HoFe4Ge2 (space group Pnnm, orthorhombic); PBE (remark: 4f moments left out); net magnetization 0.00 Bohr magnetons per atom
MnThI6 (space group R-3, rhombohedral); r²SCAN+U+rVV10; heat of formation -1.13 eV per atom
NiZr2S4 (space group Cm); HSE06; calculated VBM–CBM gap 0.72 eV
Fe3V5O12 (space group R3, rhombohedral); r²SCAN+U; maximum local magnetic moment 3.90 μB; magnetisation μ0M 0.00 T; lowest energy among non-FM spin configurations, referenced to FM -125 meV per magnetic atom
La3Ti2N5Cl2 (space group I4/mmm); r2SCAN; heat of formation -2.07 eV per atom
Rb2NaVCl6 (space group Fm-3m, cubic); r²SCAN+rVV10; volume per atom 25.7 Å3/atom
K4LiIO6 (space group C2/m, monoclinic); PBE; heat of formation -1.25 eV per atom
Ca2Ni6Cu (space group R-3m, rhombohedral); PBE; net magnetization 0.16 Bohr magnetons per atom
Li5V3Te7O30 (space group P1, triclinic); r²SCAN+U; heat of formation -1.60 eV per atom
FeVO4 (space group I4/mmm); r²SCAN+U; maximum local magnetic moment 3.84 μB; magnetisation μ0M 0.00 T; lowest energy among non-FM spin configurations, referenced to FM -218 meV per magnetic atom [experimental value: FeVO4 (P-1): ordered moment = 4.51 μB (for Fe, the largest of three sites, along the ellipse's major axis, at 2 K, by neutron diffraction)]
B2 YbMg; r2SCAN; volume per atom 28.7 Å3/atom
KGdO2 (space group R-3m, rhombohedral); r2SCAN; shear modulus G 50.4 GPa; modulus of elasticity in tension 126 GPa
HgCl (space group P21/c, monoclinic), start: r²SCAN; GW (G0W0@r²SCAN); calculated VBM–CBM gap 4.21 eV [experimental value: HgCl (I4/mmm): band gap = 3.5 eV]
YReB4 (space group Pbam, orthorhombic); r2SCAN; heat of formation -0.64 eV per atom
V3O5(OH) (space group Cm, monoclinic); r2SCAN; calculated minimum direct energy gap 0.31 eV
BaTi2SnO6 (space group I4mm, tetragonal); r2SCAN; volume per atom 13.8 Å3/atom